YIn2Ga6 in P6/mmm, no. 191 | TM (remark: doubtful: it includes the strain energy of another functional's geometry) | formation energy -0.17 eV/atom
Ir3Co4 in R3m, no. 160, +2% uniaxial strain along [1-100], other dimensions held | hybrid DFT (HSE06) | computed band gap 0.00 eV
InTeS in P21/c, no. 14 | PBEsol+D3(BJ) (remark: doubtful: it includes the strain energy of another functional's geometry) | formation energy -0.39 eV/atom
SnZn2SeTe2 in P3m1, no. 156 | LC-ωPBE | computed smallest direct gap 5.851 eV
NbTe4 in P4/mcc, no. 124, +1.5% biaxial strain in the (100) plane | PBEsol+DMFT | largest lasting moment of a d shell in the paramagnet 0.087 μB | largest instantaneous moment of a d shell 1.744 μB | mass enhancement of the quasiparticles 1.067
LiCdInSe3 in Cm, no. 8, +3% biaxial strain in the (010) plane, other dimensions held | PBEsol+D3(BJ) | electron effective mass 0.14 m_e
BeS in P-3m1, no. 164 | LMBJ | electron effective mass 0.55 m_e
chalcopyrite ZnSnAs2 in I-42d, +2.4% uniaxial strain along [110] | hybrid DFT (HSE06) | mean transverse strain -0.578 %
TiTa4Co5 in P4/mmm, no. 123 | hybrid DFT (HSE06) (remark: doubtful: it includes the strain energy of another functional's geometry) | formation energy 0.13 eV/atom
Ag3CuS2 in I41/a | DFT-PBEsol | volume 18.1 Å³/atom [measured: Ag3CuS2 (I41/amd): volume = 18.41 Å³/atom (diffraction)]
Cr2VNb2N5 in P1, no. 1 | PET-OMat-S (machine-learned potential) | formation energy -0.75 eV/atom
Ga8As7Sb in I-42m | PET-OMat-S (machine-learned potential) | volume 24.6 Å³/atom
Ti4AuAsN2 in P-6m2, no. 187 | DFT-PBEsol | volume 12.8 Å³/atom
Zn5Se4Te in R3m, no. 160 | Stillinger-Weber (force field) | elastic constant C44 24.49 GPa | Poisson's ratio (Hill average) 0.315 | longitudinal speed of sound in a polycrystal 4.674 km/s | transverse speed of sound in a polycrystal 2.429 km/s | elastic Debye temperature 280.5 K
Ti3Pt in Cmcm | DFT (r2SCAN) | density of states within about 0.2 eV of the Fermi level 1.136 states/eV per atom | shear modulus (Hill average) 25.54 GPa | Young's modulus (Hill average) 72.12 GPa | Poisson's ratio (Hill average) 0.412 | longitudinal speed of sound in a polycrystal 4.524 km/s | transverse speed of sound in a polycrystal 1.751 km/s
C7H11NO5 in P-1, +2% uniaxial strain along [010] | rVV10 | volume 8.8 Å³/atom [measured: unstrained C7H11NO5 (P-1): volume = 9.05 Å³/atom (295 K, diffraction)]